Formula & Symmetry & System & Theory & Remark & Result & expt. \\
\hline
Rb2PbZnF6 & Fm-3m & at 5 GPa & PBEsol & - & ε(0) 13.7 & - \\
W2VSi6 & Fmmm & - & r²SCAN+SOC & - & atomic volume 13.2 Å³ per atom & - \\
lanthanum gallate & P63/mmc & - & r²SCAN+D3(BJ) & without LO-TO splitting & ω_max(Γ) 765 cm^-1 & - \\
Zr3B4 & Immm & at the lattice parameters of Nb3B4 & r2SCAN & - & electronic DOS in a window of about ±0.2 eV centered on the Fermi energy 0.389 states/eV per atom & - \\
CsAuCuTe2 & Cmme & - & r2SCAN & - & heat of formation -0.49 eV/atom & - \\
MnPt5 & Cmmm & +1% biaxial strain in the (010) plane & r²SCAN+rVV10 & - & net magnetic moment μ 0.87 μB/atom & - \\
BaCuInSn2 & Imm2 & - & r²SCAN+SOC & - & heat of formation -0.45 eV/atom & - \\
ordered In0.5Al0.5Sb & P3m1 & under biaxial strain of -0.75% in the (0001) plane & PBEsol & - & lowest zone-center optical phonon frequency (negative if imaginary) 35.49 cm^-1; direction-averaged lattice contribution to the thermal conductivity at 300 K 11.26 W/(m K); κL perpendicular to c at 300 K 12.03 W/(m K); lattice thermal conductivity in the c direction at 300 K 9.720 W/(m K); isotopically pure lattice thermal conductivity κ_pure at 300 K, averaged over x, y and z 11.34 W/(m K) & - \\
KBiSe2 & R3m & at 3 GPa & PBEsol & - & lowest zone-center optical phonon frequency (negative if imaginary) 78.67 cm^-1; mean high-frequency relative permittivity 9.385; zero-frequency electronic refractive index (directional average) 3.064 & - \\
CaPtSn & P4/nmm & - & r2SCAN & without LO-TO splitting & ω_max(Γ) 199 cm^-1 & - \\
MgPb2ZnTe4 & R3m & on the lattice of MgHg2ZnTe4 & HSE06 & - & calculated band gap 0.88 eV & - \\
InGaPAs & Pmc21 & - & HSE06 & - & calculated band gap 1.36 eV & - \\
Ga3Al2P3As2 & Imm2 & - & HSE06 & doubtful & electron band mass 0.29 m_e & - \\
LiLaSTe & P3m1 & - & r2SCAN & - & atomic volume 29.7 Å³ per atom & - \\
HfPdGe & Pnma & - & r2SCAN & - & atomic volume 16.7 Å³ per atom & - \\
B2 NiMn & - & - & PBEsol & without LO-TO splitting & ω_max(Γ) 256 cm^-1 & - \\
ZrAuPdAl & F-43m & - & r2SCAN & - & heat of formation -0.72 eV/atom & - \\
Bi2OS2 & P4/nmm & under +6.75% shear between [001] and [100] & PET-OMat-S+D3(BJ) (machine-learned potential) & without LO-TO splitting & ω_max(Γ) 471 cm^-1 & - \\
In2Ga5Sb7 & R3m & - & r²SCAN0+SOC & - & calculated lowest direct bandgap 0.968 eV & - \\
MgRh2NiC & P4/mmm & under biaxial strain of -1.6% in the (110) plane & MACE-MPA-0 (machine-learned potential) & without LO-TO splitting & ω_max(Γ) 479 cm^-1 & - \\
Ag2Hg4B2Se3S5 & P1 & - & PBEsol & - & atomic volume 21.4 Å³ per atom & - \\
MgCd2TeSe2 & C2/m & - & r2SCAN & - & calculated band gap 0.00 eV & - \\
CaCdO2 & P4/mmm & - & GW (G₀W₀@r²SCAN) & - & calculated band gap 1.68 eV & Cd0.5Ca0.5O (alloy, Fm-3m): optical gap 2.83 eV \\
PtIrSi & F-43m & - & MS-PBEl & - & heat of formation -0.65 eV/atom & - \\
GaIn6N2As5 & R3m & - & PET-OMat-S (machine-learned potential) & - & lowest zone-center optical phonon frequency (negative if imaginary) 25.03 cm^-1 & - \\
scandium oxysulfide & P-3m1 & - & r2SCAN & - & ρ 3.757 g/cm3; mean nearest-neighbor separation 2.233 Å; lattice parameter a 3.541 Å; c-axis lattice parameter 6.268 Å; ⟨dNN⟩ (Sc site, 4-fold coordination) 2.122 Å & - \\
Ti2Pb & P63/mmc & - & PBEsol & without LO-TO splitting & ω_max(Γ) 265 cm^-1 & - \\
MgScTi2N & P4/mmm & - & PBEsol & - & resistivity ρ at 300 K 28.0 μΩ cm & - \\
MnNi7 & Fm-3m & - & PBEsol & - & electronic DOS in a window of about ±0.2 eV centered on the Fermi energy 1.245 states/eV per atom; degree of spin polarisation around EF -55.18 %; G_Hill 107.4 GPa; Hill-averaged Young's modulus 276.2 GPa; elastic constant C11 302.8 GPa; elastic constant C12 171.6 GPa & - \\
Zr2AgIn & Pmmm & - & PBEsol & - & electronic DOS in a window of about ±0.2 eV centered on the Fermi energy 0.871 states/eV per atom; average band velocity magnitude at EF 4.350 10⁵ m/s; G_Hill 45.29 GPa; Hill-averaged Young's modulus 119.6 GPa; orientationally averaged unscreened plasma frequency 5.286 eV; orientationally averaged ρλ figure of merit 9.339 10⁻¹⁶ Ω m² & - \\
HgCdS2 & P3m1 & - & PET-OMAD-S (machine-learned potential) & without LO-TO splitting & ω_max(Γ) 289 cm^-1 & - \\
orthorhombic VIr & - & +1.2% axial strain in the [010] direction & PET-OMat-S (machine-learned potential) & without LO-TO splitting & ω_max(Γ) 306 cm^-1 & - \\